First-principles data

C8H12NNaO10 (space group P-1) by hybrid DFT (HSE06) → calculated band gap 3.75 eV
AlAg2Pd2 (space group I4/mmm) by DFT (r2SCAN) → states at the Fermi level 0.23 per eV per atom
YZrCo2 (space group P4/mmm) by DFT (r2SCAN) → shear modulus 59.0 GPa, Young's modulus 148 GPa, Poisson ratio 0.25, density 6.90 g/cm³, hydrostatic bulk modulus 100 GPa, universal anisotropy index 0.14
AuPt5Sc2 (space group Pbam) by DFT (r2SCAN) → field gradient Vzz (Sc) -0.35 ×10²¹ V/m², field gradient's asymmetry (Sc) 0.06, quadrupole coupling size (Sc) 1.87 MHz, highest NQR line (Sc) 0.400 MHz
Ni6CuSb (space group P-6m2) by DFT (r2SCAN) → mean Bader basin volume (Ni) 11.1 Å³, mean Bader basin volume (Cu) 11.2 Å³, mean Bader basin volume (Sb) 15.7 Å³
ScBaNaSi2O7 (space group P21/m) by DFT (r2SCAN) → elastic constant (C11) 148 GPa, elastic constant (C12) 65.2 GPa, elastic constant (C13) 60.4 GPa, elastic constant (C22) 234 GPa, elastic constant (C23) 48.6 GPa, elastic constant (C33) 154 GPa
K2VBr2F4 (space group Fmmm) by r2SCAN+U → calculated least direct gap 1.43 eV
C14H15Cl2NS (space group P-1) by r2SCAN+rVV10 → hole mass (at 24° from the normal to the bc plane) 8.0 m_e, hole mass (at 9° from [101]) 18 m_e
BiAu2Na4As (space group Amm2) by DFT (r2SCAN) → field gradient Vzz (Bi) -32.9 ×10²¹ V/m², field gradient's asymmetry (Bi) 0.77, quadrupole coupling size (Bi) 336 MHz, highest NQR line (Bi) 53.2 MHz, field gradient Vzz (As) -10.1 ×10²¹ V/m², field gradient's asymmetry (As) 0.11
CrO3 (space group C2/c) by r2SCAN+rVV10 → volume 14.2 Å³/atom; vs experiment: CrO3 (Ama2): volume 14.71 Å³/atom (diffraction)
Co3LaO6 (space group C2/m) by r2SCAN+U → shear modulus 80.8 GPa, Young's modulus 208 GPa, Poisson ratio 0.29, density 5.90 g/cm³, hydrostatic bulk modulus 162 GPa, universal anisotropy index 1.4
Ti5Sb3N (space group P63/mcm) by DFT (r2SCAN) → net spin moment (with spin-orbit coupling) 0.55 μB per formula unit